First-principles data

Formula	Space group	System	experimental value	Method	Remark	Result
hexagonal CoMo3Rh2	#187	-	-	r2SCAN	-	crystal density 10.85 g cm⁻³; average nearest-neighbor distance 2.674 Å; a 2.731 Å; c-axis lattice parameter 13.09 Å; average of the 12 shortest interatomic distances from the Co site 2.676 Å
trigonal HfS3Se5Sn3	#156	-	-	LDA	-	E_f -0.7 eV/atom
monoclinic CdPb2S2Se	#15	-	-	SevenNet-0 (machine-learned potential)	doubtful: the cell and its end members may not have kept one structure	energy relative to the composition-weighted average of Pb2CdS3 and Pb2CdSe3 in their Immm forms 1.927 meV atom⁻¹
trigonal AlGaN2	#156	+2.4% equibiaxial strain in (10-10)	-	PBEsol	-	calculated E_g (direct) 2.379 eV
cubic MnO6Sr2Zr	#225	-	-	PET-OMat-S (machine-learned potential)	not the ground state; without LO-TO splitting	highest Γ-point phonon frequency 780 cm^-1
tetragonal Co2P2Y	#139	ε_biax = -2.4% in the (100) plane, all other strains zero	-	HSE06	without LO-TO splitting	highest Γ-point phonon frequency 466 cm^-1
monoclinic Ca2FN2	#15	-1% equibiaxial strain in (001)	-	r2SCAN	without LO-TO splitting	highest Γ-point phonon frequency 1259 cm^-1
rhombohedral CdGaSbSe	#160	-	-	revTPSS	doubtful: it includes the strain energy of another functional's geometry	E_f -0.3 eV/atom
tetragonal AgCu2Ni	#119	-	-	vdW-DF	-	E_f 0.2 eV/atom
Cu3AsS4	Pmn21	+0.5% biaxial strain in the (100) plane	-	rev-vdW-DF2	-	electronic DOS in a window of about ±0.4 eV centered on the Fermi energy 0.205 states/eV per atom
tetragonal AsCoV	#129	-	-	PBEsol	-	V/N 13 A^3/atom
orthorhombic GeO4Zr	#65	+1.5% equibiaxial strain in (001)	unstrained GeO4Zr (I41/a): volume 10.41 Å³/atom (diffraction)	SG4	-	V/N 11 A^3/atom
orthorhombic Cl4K3Na	#65	-	-	optB88-vdW	without LO-TO splitting	highest Γ-point phonon frequency 193 cm^-1
TaNi5	P-62m	-	-	HSE06	-	electronic DOS in a window of about ±0.2 eV centered on the Fermi energy 0.525 states/eV per atom; Hill-averaged shear modulus G_H 75.23 GPa; Hill-averaged Young's modulus 203.6 GPa; C11 327.8 GPa; C12 207.0 GPa; C13 150.6 GPa
orthorhombic NbPd	#51	-	-	HISS	-	calculated electronic band gap 0.0 eV
tetragonal BaCdGaMg2	#107	-	-	PET-MAD-S 1.6 (machine-learned potential)	-	Hill-averaged shear modulus G_H 15.79 GPa; Hill-averaged Young's modulus 41.03 GPa; C11 55.34 GPa; C12 16.86 GPa; C13 30.14 GPa; C33 41.58 GPa
tetragonal Ni2Si2Ta	#139	using the HfNi2Si2 cell parameters	-	HSEsol	without LO-TO splitting	highest Γ-point phonon frequency 534 cm^-1
In5Ga2P3Sb4	R3m	-	-	PBEsol	doubtful; metallic, and in good metals electrons carry most of the heat; the lattice part leaves out scattering by electrons, so may be too high	κ_ph(300 K) perpendicular to the c axis 4.265 W/(m K)
orthorhombic Ba4SeTe3	#65	-	-	SevenNet-l3i5 (machine-learned potential)	-	E_f -1.9 eV/atom
hexagonal Dy2Ni2Te	#187	-	-	PET-OMat-S (machine-learned potential)	-	V/N 22 A^3/atom
monoclinic Al2InN5Sc2	#12	-1% equibiaxial strain in (001)	-	r2SCAN	-	ΔE vs. the undeformed cell 2.873 meV atom⁻¹; mean in-plane stress σ_∥ (positive = tensile) -4.520 GPa
monoclinic CuLi5O4	#12	-1.5% equibiaxial strain in (100)	-	HSE06	-	a 4.653 Å; lattice constant b 9.008 Å; c-axis lattice parameter 4.521 Å; crystal density 2.941 g cm⁻³; average nearest-neighbor distance 1.874 Å; shortest O nearest-neighbour distance 1.833 Å
cubic AlIrLiZr	#216	-	-	PBEsol	-	V/N 15 A^3/atom
orthorhombic LaMo2N6Y	#38	-	-	rVV10	-	hole effective mass (harmonic mean over directions) 1.295 mₑ
monoclinic ClF3H2Na2	#6	ε_biax = +4.5% in the (001) plane, all other strains zero	-	HSE06	-	calculated E_g (direct) 6.158 eV; ΔE vs. the undeformed cell 7.688 meV atom⁻¹; mean in-plane stress σ_∥ (positive = tensile) 1.641 GPa
orthorhombic Ga2Te5	#36	-	-	rVV10	-	Hill-averaged shear modulus G_H 11.87 GPa; Hill-averaged Young's modulus 30.20 GPa; maximum zone-centre phonon frequency ω_max of the modelled cell 226.5 cm^-1; Voigt-Reuss-Hill Poisson ratio ν_VRH 0.272
YInTe2	Amm2	-	-	PBEsol	-	wavenumber of the lowest-lying optical phonon at the Brillouin zone centre (negative if imaginary) 41.64 cm^-1
orthorhombic AsCo2GeY	#42	-	-	r2SCAN	-	electronic DOS in a window of about ±0.4 eV centered on the Fermi energy 0.498 states/eV per atom; spin polarization around the Fermi energy -1.63 %; maximum zone-centre phonon frequency ω_max of the modelled cell 294.9 cm^-1; largest on-site spin moment 0.874 μB
monoclinic AuGaSe3Zn	#8	-	-	PET-MAD-S 1.6 (machine-learned potential)	without LO-TO splitting	highest Γ-point phonon frequency 257 cm^-1
orthorhombic Ag2Ga4HgY2Zn	#21	-	-	rVV10+U	-	electronic DOS in a window of about ±0.2 eV centered on the Fermi energy 0.369 states/eV per atom
tetragonal As2SiSn	#122	-	-	PBEsol	-	electronic DOS in a window of about ±0.2 eV centered on the Fermi energy 0.128 states/eV per atom
tetragonal CuTiW	#129	-	-	SCAN	doubtful: it includes the strain energy of another functional's geometry	E_f -0.2 eV/atom